chalcopyrite AgGaS2 in I-42d
functional: DFT (r2SCAN)
bulk modulus: 68 GPa
expt.: bulk modulus = 66.8 GPa

NbIrSi (1 1 2) in Pnma
functional: DFT (r2SCAN)
surface energy: 2.43 J/m2

ErPt in Pnma
functional: DFT (r2SCAN)
energy of formation: -1.44 eV/atom
expt.: formation enthalpy = -237 kJ/mol (powder, direct synthesis calorimetry)

Na2Ti6O13 in C2/m
functional: hybrid DFT (HSE06)
volume: 12.1 Å³/atom
expt.: volume = 12.20 Å³/atom (diffraction)

antiperovskite Ti3TlC
functional: DFT (r2SCAN)
net moment: 0.00 μB/atom

CaFe2I8 in P-3m1
functional: DFT (r2SCAN)
net moment: 0.00 μB/atom

Y5Ge4 in Cmce, species: N2
functional: DFT (r2SCAN)
energy given off on taking up N2: 5.38 eV per molecule
mass that the first step takes up as N2: 1.9 %

Cu7Si in Fm-3m, He interstitial (He_i)
functional: DFT (r2SCAN)
binding energy of one added He atom: -4.12 eV
volume that one added He atom takes up: 10.9 Å³
change of the cell's net moment with one He atom added: 0.00 μB

spinel LiTi2O4 (1 0 0), sites: 1
functional: RPA, on RPBE's structures
adsorption energy of H in the RPA: -0.14 eV

NaSr7Ag8(AsO4)8 in Cm
functional: hybrid DFT (HSE06)
energy of formation: -1.62 eV/atom

Cu3SiTe4 in I-42m
functional: DFT (r2SCAN)
density: 5.90 g/cm³
energy above competing phases: -9 meV/atom
cohesive energy: 3.31 eV/atom
states at Fermi level: 0.50 per eV per atom

ZrTaCu in P4/nmm
functional: DFT (r2SCAN)
shear modulus: 53 GPa
Young's modulus: 142 GPa

zircon-type ErPO4
functional: DFT (r2SCAN)
bulk modulus: 161 GPa
expt.: bulk modulus = 168 GPa

Co2FeAl in Fm-3m
functional: DFT (r2SCAN)
root-mean-square Fermi velocity: 7.96 10⁵ m/s
plasma frequency along a: 5.71 eV
plasma frequency along b: 5.71 eV
plasma frequency along c: 5.71 eV

Tm2O2(CN2) in P-3m1
functional: the study of doping limits (r2SCAN, against HSE06's band edges)
n-type doping limit below the conduction-band bottom: 1.49 eV
p-type doping limit above the valence-band top: 1.91 eV

CuMgInTe3 in Cm
functional: DFT (r2SCAN)
net moment: 0.00 μB/atom

Y3ZrO6 in R-3
functional: DFT (r2SCAN)
density: 5.21 g/cm³
energy above competing phases: 88 meV/atom
cohesive energy: 7.19 eV/atom

CaIrZn3 in Pnma
functional: DFT (r2SCAN)
energy of formation: -0.34 eV/atom

orthorhombic perovskite CaTiO3 (0 0 1)
functional: r2SCAN+U+rVV10
surface energy: 1.39 J/m2

Hf24Si15Sb in Imm2, (101) surface
functional: DFT (r2SCAN)
surface energy: 2.18 J/m2

Co4Ni3 in P63/m, H interstitial (H_i)
functional: DFT (r2SCAN)
binding energy of one added H atom: -0.20 eV
volume that one added H atom takes up: 2.5 Å³
change of the cell's net moment with one H atom added: -0.22 μB
net moment lost on adding one H atom: 0.22 μB

popovite (Cu5O2(AsO4)2)
functional: r2SCAN+U+rVV10
bulk modulus: 99 GPa

CaY2O4 in Fd-3m
functional: DFT (r2SCAN)
remark: without LO-TO splitting
top optical phonon: 561 cm-1

In2WO6 in P212121, interstitial F
functional: r2SCAN, against HSE06's band edges
defect's donor level, below the conduction-band bottom: 2.18 eV
defect's acceptor level, above the valence-band top: 2.01 eV
defect's deepest level, from the nearer band edge: 2.01 eV

D019 Zr3Al
functional: DFT (r2SCAN)
net moment: 0.00 μB/atom

Mg2Au3 in I4/mmm
functional: r2SCAN+rVV10
net moment: 0.00 μB/atom

V8Cr (1 1 0) in I4/mmm
functional: DFT (r2SCAN)
surface energy: 2.53 J/m2

Sc17VB36 (01-12) in R-3m
functional: DFT (r2SCAN)
work function: 3.74 eV

NaDyW2O8 in I-4
functional: DD-r2SCANH
remark: 4f levels left out
calculated band gap: 6.59 eV

WB26N27 in Cm
functional: DFT (r2SCAN)
remark: the magnetic order is undecided
net moment: 0.02 μB/atom

AlB2-type TaB2 (10-11)
functional: DFT (r2SCAN)
surface energy: 1.50 J/m2

NaNb3O8 in P21/c
functional: DFT (r2SCAN)
shear modulus: 57 GPa
Young's modulus: 144 GPa